Calculations on the nickel sulfide Ni3S in #63 with PBEsol (remark: without LO-TO splitting) yield an ω_max(Γ) of 444 cm^-1.
With PBEsol, we obtain for BaSiP2O8 in #12 (uniaxial strain ∥ [010]: -3%, transverse dimensions constant) (remark: without LO-TO splitting) an ω_max(Γ) of 1206 cm^-1.
With r2SCAN, we obtain for huanzalaite (MgWO4) ((001) in-plane biaxial strain of +1.6%, no out-of-plane cell relaxation) a mean nearest-neighbour (NN) spacing of 1.879 Å, a shortest Mg–X distance (X in the first shell) of 2.082 Å and a longest Mg–X distance (X = first-shell neighbor) of 2.218 Å.
Calculations on Pt2CuGa intermetallic in #123 with HSE12s yield a mean density of states in a window of roughly ±0.2 eV centred on E_F of 0.183 states/eV per atom and a ⟨v_F⟩ of 6.395 10⁵ m/s.
Calculations on MgTi3C in Pm-3m with BLYP yield a mean density of states in a window of roughly ±0.2 eV centred on E_F of 0.624 states/eV per atom.
Calculations on Ir2RhAl3 intermetallic in #65 with HSE06 yield a calculated VBM–CBM gap of 0.00 eV.
Calculations on the cesium copper carbide CsCuC2 in #123 with B3LYP+SOC yield an elastic stiffness coefficient c44 of 1.10 GPa and a polycrystalline Poisson's ratio ν (Hill average) of 0.299.
Experiment gives unstrained SiC (P3m1) a volume of 10.34 Å³/atom (diffraction). With r2SCAN, we obtain for 21R-SiC (+2.4% [1-100] uniaxial strain) a cell volume per atom of 10.5 Å³ per atom.